DFT results

Sn4SSe2Te (space group R3m) by PET-MAD-S 1.6 (machine-learned potential) -> single-crystal elastic constant C44 22.56 GPa, Hill-averaged Poisson ratio 0.270, aggregate compressional wave velocity VP 2.930 km/s, aggregate shear-wave velocity VS 1.646 km/s, elastic Debye temperature θD 178.6 K
SnSi6C3Ge4 (space group R3m) by PET-MAD-S 1.6 (machine-learned potential) -> single-crystal elastic constant C44 50.82 GPa, Hill-averaged Poisson ratio 0.266, HV (empirical estimate) 8.769 GPa, aggregate compressional wave velocity VP 6.536 km/s, aggregate shear-wave velocity VS 3.693 km/s, elastic Debye temperature θD 474.7 K
NiPd2SiGe2 (space group P-4m2) by MACE-MPA-0 (machine-learned potential) -> single-crystal elastic constant C44 48.65 GPa, Hill-averaged Poisson ratio 0.392
Hg4S3Se (space group P-4m2) by MACE-MPA-0 (machine-learned potential) -> single-crystal elastic constant C44 20.96 GPa, Hill-averaged Poisson ratio 0.363, aggregate compressional wave velocity VP 2.990 km/s, aggregate shear-wave velocity VS 1.388 km/s, elastic Debye temperature θD 153.1 K
AlIn5N4P2 (space group R3) by PET-OMAD-S (machine-learned potential) -> single-crystal elastic constant C44 35.84 GPa, Hill-averaged Poisson ratio 0.315, HV (empirical estimate) 6.371 GPa, aggregate compressional wave velocity VP 5.242 km/s, aggregate shear-wave velocity VS 2.722 km/s, elastic Debye temperature θD 349.5 K
PtMn3Nb2 (space group P63/mmc) by PET-OMat-S (machine-learned potential) -> single-crystal elastic constant C44 76.59 GPa, Hill-averaged Poisson ratio 0.338, aggregate compressional wave velocity VP 5.415 km/s, aggregate shear-wave velocity VS 2.678 km/s, elastic Debye temperature θD 371.4 K
InMnGe (space group P4/nmm) by PET-OMat-S (machine-learned potential) -> single-crystal elastic constant C44 44.62 GPa, Hill-averaged Poisson ratio 0.213, aggregate compressional wave velocity VP 3.863 km/s, aggregate shear-wave velocity VS 2.332 km/s, elastic Debye temperature θD 293.9 K
B2 CoAl (space group Pm-3m) by r2SCAN meta-GGA -> single-crystal elastic constant C44 163.0 GPa, Hill-averaged Poisson ratio 0.228, aggregate compressional wave velocity VP 7.696 km/s, aggregate shear-wave velocity VS 4.571 km/s, elastic Debye temperature θD 672.4 K [experiment: Debye temperature 630 K (calorimetric, adiabatic low-temperature calorimetry)]